* iron distannide (No. 69): PBEsol D(E) averaged from about 0.4 eV below to about 0.4 eV above E_F 0.541 states/eV per atom, max. atomic spin moment m_s 1.686 μ_B; vs lab value: FeSn2 (I4/mcm): ordered moment = 1.7 μB (for Fe, at 5 K)
* InAlSr6O2 (No. 225): HSE06 (remark: doubtful: the cells may be in different spin or electronic states, so their differences needn't come from the stated change) D(E) averaged from about 0.4 eV below to about 0.4 eV above E_F 0.543 states/eV per atom
* NiRh3La2 (No. 166), rhodium-site gold, 1 in 12: optB88-vdW D(E) averaged from about 0.4 eV below to about 0.4 eV above E_F 0.657 states/eV per atom
* Au3AgLa4 (No. 6): r2SCAN D(E) averaged from about 0.4 eV below to about 0.4 eV above E_F 0.833 states/eV per atom, ΔH_mix relative to LaAu (Pnma) and LaAg (Pnma) -2.928 meV/atom
* La3NPBi (No. 11): WC D(E) averaged from about 0.4 eV below to about 0.4 eV above E_F 0.161 states/eV per atom
* PdAg3 (P63/mmc), Pt substituting for Ag, 1 in 18: AM05 D(E) averaged from about 0.4 eV below to about 0.4 eV above E_F 0.334 states/eV per atom
* PtCoNb2 (No. 123), neutral cobalt antisite on the platinum site, 32-atom cell: PBEsol D(E) averaged from about 0.4 eV below to about 0.4 eV above E_F 0.890 states/eV per atom
* LaZrGe (P4/nmm), neutral Zr interstitial, 24-atom cell: r2SCAN+D3(BJ)+SOC D(E) averaged from about 0.4 eV below to about 0.4 eV above E_F 0.903 states/eV per atom
* FeNb3Ta2 (No. 8): r2SCAN+rVV10 D(E) averaged from about 0.4 eV below to about 0.4 eV above E_F 0.967 states/eV per atom, electron spin polarization in an energy window around E_F -3.34 %, max. atomic spin moment m_s 1.987 μ_B
* Ga4Ir2RuSr (No. 166), strontium-site barium, 1 in 4: HSE06 D(E) averaged from about 0.4 eV below to about 0.4 eV above E_F 0.298 states/eV per atom
* bcc gold, zirconium on a lattice site, 1 in 32: r2SCAN D(E) averaged from about 0.4 eV below to about 0.4 eV above E_F 0.271 states/eV per atom
* Rh2Pt (P-3m1): HISS D(E) averaged from about 0.4 eV below to about 0.4 eV above E_F 0.951 states/eV per atom
* FeSi2 (P4/mmm): r2SCAN D(E) averaged from about 0.4 eV below to about 0.4 eV above E_F 0.382 states/eV per atom
* Sc3C (No. 166): HSE06 D(E) averaged from about 0.4 eV below to about 0.4 eV above E_F 0.809 states/eV per atom
* Al12Zr11Hf (No. 44): r2SCAN D(E) averaged from about 0.4 eV below to about 0.4 eV above E_F 0.702 states/eV per atom
* V3Ag2S6Te (No. 189): v2-sregTM D(E) averaged from about 0.4 eV below to about 0.4 eV above E_F 0.442 states/eV per atom